When Mo2W (space group P-1, No. 2) (+3% biaxial strain in the (010) plane) is calculated with r2SCAN, the lowest optical-branch frequency at the BZ center (negative for an imaginary mode) is 116.2 cm-1.
We ran HSE06 on Pd3Se2 (space group R32) (at 10 GPa) and found that its lowest optical-branch frequency at the BZ center (negative for an imaginary mode) is 129.4 cm-1.
We ran PBEsol on Ag2LiSi (space group Fm-3m, No. 225) and found that its lowest optical-branch frequency at the BZ center (negative for an imaginary mode) is 104.3 cm-1, its electron-phonon mass enhancement parameter λ is 0.327 and its electron mean free path at 300 K is 14.96 nm.
When C4F12P2 (space group P-1) (at 1.5 GPa) is calculated with HSE06+D3(BJ), the lowest optical-branch frequency at the BZ center (negative for an imaginary mode) is 26.39 cm-1.
We ran PBEsol on CaHO2V (space group P4/mmm, No. 123) (remark: not the ground state; doubtful) and found that its lowest optical-branch frequency at the BZ center (negative for an imaginary mode) is 153.6 cm-1.
When Ge2In2O7 (space group Fd-3m, No. 227) is calculated with HSE06, the lowest optical-branch frequency at the BZ center (negative for an imaginary mode) is 42.67 cm-1.
When BiHTe (space group P-1, No. 2) is calculated with rVV10, the lowest optical-branch frequency at the BZ center (negative for an imaginary mode) is -25.63 cm-1.
We ran PBEsol on Ag2Al2S3Se (space group C2, No. 5) and found that its lowest optical-branch frequency at the BZ center (negative for an imaginary mode) is 26.61 cm-1.
We ran BEEF-vdW on Ca4O12PbZr3 (space group Im-3m, No. 229) and found that its lowest optical-branch frequency at the BZ center (negative for an imaginary mode) is -224.5 cm-1.
We ran r2SCAN on AgCuHgPbTe4 (space group I-4) (on the lattice of AgCuHgGeTe4) and found that its lowest optical-branch frequency at the BZ center (negative for an imaginary mode) is 13.98 cm-1.
When CdMg3O4 (space group P-4m2) is calculated with PBEsol, the lowest optical-branch frequency at the BZ center (negative for an imaginary mode) is 86.44 cm-1.
When Be3CdS3Se (space group Pmm2, No. 25) is calculated with LDA, the lowest optical-branch frequency at the BZ center (negative for an imaginary mode) is 69.50 cm-1.
We ran r2SCAN on O6V2Zn (space group Amm2, No. 38) (at 8 GPa) and found that its lowest optical-branch frequency at the BZ center (negative for an imaginary mode) is -93.87 cm-1, its average high-frequency dielectric constant is 4.023 and its long-wavelength index of refraction (isotropic average) is 2.006.
We ran CHGNet 0.3.0+D3(BJ) (machine-learned potential) on BaF6Ni (space group R-3, No. 148) and found that its lowest optical-branch frequency at the BZ center (negative for an imaginary mode) is 61.35 cm-1.
We ran r2SCAN on BaCaY4 (space group P4/mmm, No. 123) and found that its lowest optical-branch frequency at the BZ center (negative for an imaginary mode) is 27.93 cm-1.
We ran r2SCAN on AlGa2Ir3 (space group P4/mmm, No. 123) (-0.75% biaxial strain in the (001) plane) and found that its lowest optical-branch frequency at the BZ center (negative for an imaginary mode) is 67.91 cm-1.
When Cr2Mo6Ti3Zr (space group R3m, No. 160) (on the lattice of Hf3ZrMo6Cr2) is calculated with r2SCAN, the lowest optical-branch frequency at the BZ center (negative for an imaginary mode) is 103.1 cm-1.
When reidite (O4SiZr) (space group I41/a, No. 88) (+1.6% biaxial strain in the (001) plane) is calculated with PET-OMAD-S+D3(BJ) (machine-learned potential), the lowest optical-branch frequency at the BZ center (negative for an imaginary mode) is 196.2 cm-1.
We ran PBEsol on SbYZr (space group P4/nmm, No. 129) and found that its lowest optical-branch frequency at the BZ center (negative for an imaginary mode) is 88.45 cm-1, its 300 K lattice-scattering resistivity in the basal plane is 31.41 μΩ cm, its c-axis ρe-ph at 300 K is 103.6 μΩ cm, its electron-phonon mass enhancement parameter λ is 0.393 and its electron mean free path at 300 K is 3.967 nm.
When BaCa2PAs (space group P4mm) (on the lattice of BaCa2PSb) is calculated with PET-MAD-S 1.6 (machine-learned potential), the lowest optical-branch frequency at the BZ center (negative for an imaginary mode) is 13.23 cm-1.
When As3Nb3PSb2Ta3 (space group C2, No. 5) (-2.25% biaxial strain in the (001) plane, other dimensions held) is calculated with r2SCAN, the lowest optical-branch frequency at the BZ center (negative for an imaginary mode) is 86.93 cm-1.
We ran HSE06 on CsGeI6Sb (space group P312, No. 149) (at 4 GPa) and found that its lowest optical-branch frequency at the BZ center (negative for an imaginary mode) is -29.74 cm-1.
We ran r2SCAN on As2CaSn (space group I-42d, No. 122) and found that its lowest optical-branch frequency at the BZ center (negative for an imaginary mode) is 65.62 cm-1.
We ran PET-OMat-S (machine-learned potential) on CsScSeTe (space group R3m, No. 160) and found that its lowest optical-branch frequency at the BZ center (negative for an imaginary mode) is 53.25 cm-1.
When HfGeO4 (space group Cmmm) is calculated with r2SCAN, the lowest optical-branch frequency at the BZ center (negative for an imaginary mode) is 140.7 cm-1.
We ran PET-OMat-S (machine-learned potential) on AsMgPSi (space group I212121, No. 24) and found that its lowest optical-branch frequency at the BZ center (negative for an imaginary mode) is 93.74 cm-1.
When AgHf2Pd (space group Fm-3m, No. 225) is calculated with PBEsol, the lowest optical-branch frequency at the BZ center (negative for an imaginary mode) is 66.39 cm-1.
When CsF6RbTe (space group P3, No. 143) (+1% biaxial strain in the (0001) plane, other dimensions held) is calculated with r2SCAN, the lowest optical-branch frequency at the BZ center (negative for an imaginary mode) is 39.20 cm-1, the average high-frequency dielectric constant is 2.333, the long-wavelength index of refraction (isotropic average) is 1.527 and the extraordinary minus ordinary refractive index is -0.053.
We ran r2SCAN on Cl3K2Tl (space group Immm, No. 71) (+0.5% biaxial strain in the (100) plane) and found that its lowest optical-branch frequency at the BZ center (negative for an imaginary mode) is 45.56 cm-1.
We ran PBEsol on zinc-blende ZnS (space group F-43m) (-1% uniaxial strain along [001]) and found that its lowest optical-branch frequency at the BZ center (negative for an imaginary mode) is 280.5 cm-1, its average high-frequency dielectric constant is 6.063, its long-wavelength index of refraction (isotropic average) is 2.462 and its extraordinary minus ordinary refractive index is -0.011. In experiments on unstrained ZnS (F-43m), the electronic permittivity is 5.13. In experiments on unstrained ZnS (cubic, F-43m), the refractive index is 2.36 (polycrystal, at 600 nm, CVD, hot isostatically pressed, multispectral grade). In experiments on unstrained ZnS (wurtzite, P63mc), the size of the birefringence is 0.02.
We ran r²SCAN+rVV10 on GeIn4STe6 (space group P-3m1, No. 164) and found that its lowest optical-branch frequency at the BZ center (negative for an imaginary mode) is -144.9 cm-1.
When C4SiTiV2 (space group P3m1, No. 156) (+1.5% uniaxial strain along [0001]) is calculated with MACE-MPA-0 (machine-learned potential), the lowest optical-branch frequency at the BZ center (negative for an imaginary mode) is 92.49 cm-1.